| Formula | Space group | System | Method | Result | experimental value |
|---|---|---|---|---|---|
| brownmillerite Sr2In2O5 | Ima2 | uniaxially strained by -0.8% along [100] | HSE | theoretical Eg (direct) 2.346 eV | - |
| monoclinic Cu2Ga2Se3S | C2 | pressurized to 3 GPa | GW (G0W0 from HSE06) | theoretical Eg (direct) 1.708 eV | CuGaS0.5Se1.5 (alloy, I-42d) at ambient pressure: optical gap = 1.67 eV (absorption) |
| AgFeS2 | I-4 | - | HISS | theoretical Eg (direct) 2.617 eV; largest on-site spin moment 3.891 μ_B | - |
| monoclinic Cu2InScO4 | C2/m | - | HSE | theoretical Eg (direct) 2.715 eV | - |
| trigonal BaMg5P4 | P-3m1 | uniaxially strained by +1.5% along [1-100] | DD-r²SCANH | theoretical Eg (direct) 2.479 eV | - |
| cubic AlN | Fm-3m | (110) plane strained biaxially by -2% | QSGW | theoretical Eg (direct) 8.900 eV | AlN (F-43m): smallest direct gap = 5.93 eV (film, spectroscopic ellipsometry) |
| RbSrTlCl6 | P312 | - | HISS | theoretical Eg (direct) 4.337 eV | - |
| CaTaNbO6 | Cm | - | HSE12+SOC | theoretical Eg (direct) 5.919 eV | - |
| Bi2SSe2 | R-3m | - | DD-RSH-CAM | theoretical Eg (direct) 0.755 eV | - |
| InAl2N3 | I-4m2 | - | HSE | theoretical Eg (direct) 2.971 eV | - |
| trigonal ZrTi2Ni3Si3 | P3m1 | - | LC-ωPBE | theoretical Eg (direct) 5.685 eV | - |
| orthorhombic HfSn2GeO8 | Cmm2 | - | LMBJ | theoretical Eg (direct) 3.886 eV | - |
| hexagonal MoTe2 | - | (0001) plane strained biaxially by -2% | DD-PBE0 | theoretical Eg (direct) 1.420 eV | MoTe2 (P63/mmc): smallest direct gap = 1.06 eV (roughly, as the A exciton's energy, at an unstated temperature, by spectroscopic ellipsometry, on exfoliated multilayer flakes) |
| rhombohedral Zn2InGa3O8 | R-3m | - | HSE | theoretical Eg (direct) 3.859 eV | - |
| rhombohedral Ca2AuO2I | R-3m | - | HSE | theoretical Eg (direct) 3.982 eV | - |
| PbGeSiN4 | Imma | - | SCAN | theoretical Eg (direct) 0.448 eV | - |
| rhombohedral TlHCl2 | R-3m | - | DD-r²SCANH+SOC | theoretical Eg (direct) 6.519 eV | - |
| rhombohedral Au8SF6 | R-3 | - | AK13 | theoretical Eg (direct) 0.627 eV | - |
| orthorhombic Au2ZnSiS4 | Pmn2_1 | - | LDA+U | theoretical Eg (direct) 1.485 eV | - |
| rhombohedral TlAsS2 | R3m | - | r²SCAN | theoretical Eg (direct) 1.082 eV | TlAsS2 (lorandite, P21/c): band gap = 2.25 eV (single crystal, polarized optical spectroscopy) |
| rhombohedral AlB4N5 | R3m | ε_biax = +1% in the (0001) plane, all other strains zero | r²SCAN | theoretical Eg (direct) 4.793 eV | - |
| orthorhombic K2Na2TiTe4 | C222 | - | r²SCANh | theoretical Eg (direct) 2.209 eV | - |
| isokite (CaMgPO4F) | - | - | HSE | theoretical Eg (direct) 7.623 eV | - |
| monoclinic Ca2ZrSnN4 | P2/m | pressurized to 4 GPa | HSE12s | theoretical Eg (direct) 2.386 eV | - |